Simulation summary

crystal, space group, method, volume at 300 K from a machine-learned potential including vibrational effects [Å3/atom], measured
Y₄Pd₃, I-43d, "a learned potential, at 300 K with vibrations, on a structure that the potential relaxed and DFT didn't", 23.80, -
Zr3Ti2Ir3H, P63/mcm, "a learned potential, at 300 K with vibrations, on a structure that the potential relaxed and DFT didn't", 15.89, -
SrTcB4, Pbam, "a learned potential, at 300 K with vibrations, on a structure that the potential relaxed and DFT didn't", 11.12, -
K₃AgMg₄F₁₂, Im-3m, "a learned potential, at 300 K with vibrations, on a structure that the potential relaxed and DFT didn't", 12.54, -
MgNiN, P-6m2, "a learned potential, at 300 K with vibrations, on a structure that the potential relaxed and DFT didn't", 13.79, -
Co₃RuAs₁₂, R-3, "a learned potential, at 300 K with vibrations, on a structure that the potential relaxed and DFT didn't", 17.70, -
YCoB₄, Pbam, "a learned potential, at 300 K with vibrations, on a structure that the potential relaxed and DFT didn't", 9.51, -
Cs₂Nb₃Sn₅Br, R-3m, "a learned potential, at 300 K with vibrations, on a structure that the potential relaxed and DFT didn't", 34.61, -
epsilon-iron oxyhydroxide, -, "a learned potential, at 300 K with vibrations, on a structure that the potential relaxed and DFT didn't", 8.23, volume 8.19 Å³/atom (diffraction)
LiFe₂Co₂P₁₂, C2/m, "a learned potential, at 300 K with vibrations, on a structure that the potential relaxed and DFT didn't", 13.68, -
ScCu₄P₂, P4₂/mnm, "a learned potential, at 300 K with vibrations, on a structure that the potential relaxed and DFT didn't", 13.49, -
Zr₂HgC, P6₃/mmc, "a learned potential, at 300 K with vibrations, on a structure that the potential relaxed and DFT didn't", 17.68, -
CeCo₂B₆, Immm, "a learned potential, at 300 K with vibrations, on a structure that the potential relaxed and DFT didn't", 9.02, -
K5Sr2P3, P63mc, "a learned potential, at 300 K with vibrations, on a structure that the potential relaxed and DFT didn't", 31.30, -
PrPdCdZn₃, P-6m2, "a learned potential, at 300 K with vibrations, on a structure that the potential relaxed and DFT didn't", 18.93, -
BaCu₂S₂, P-3m1, "a learned potential, at 300 K with vibrations, on a structure that the potential relaxed and DFT didn't", 20.49, BaCu2S2 (Pnma): volume 19.67 Å³/atom (diffraction)
Zr₅Si₃N, P6₃/mcm, "a learned potential, at 300 K with vibrations, on a structure that the potential relaxed and DFT didn't", 16.79, -
Zn₈I₂O₁₅, P-31m, "a learned potential, at 300 K with vibrations, on a structure that the potential relaxed and DFT didn't", 10.66, -
Ho₂MoSi₂, P4/mbm, "a learned potential, at 300 K with vibrations, on a structure that the potential relaxed and DFT didn't", 19.52, -
Zr3Ni3Sb4, I-43d, "a learned potential, at 300 K with vibrations, on a structure that the potential relaxed and DFT didn't", 18.61, "volume 18.60 Å³/atom (295 K, diffraction)"